First-principles data

| formula | symmetry | system | functional | cell volume per atom [Å3/atom] | observed |
|---|---|---|---|---|---|
| δ′-Ti₂N | - | - | DFT (PBEsol) | 12.3 | volume 12.58 Å³/atom (diffraction) |
| ordered Sn₀.₅Ge₀.₂₅Si₀.₂₅ | R3m | - | DFT (PBEsol) | 28.0 | - |
| BaPbTi₂O₆ | P4/mmm | - | DFT (PBE) | 12.8 | - |
| ordered Si₀.₅Sn₀.₅ | Fm3̄m | +1.5% biaxial strain in the (001) plane | WC | 22.4 | - |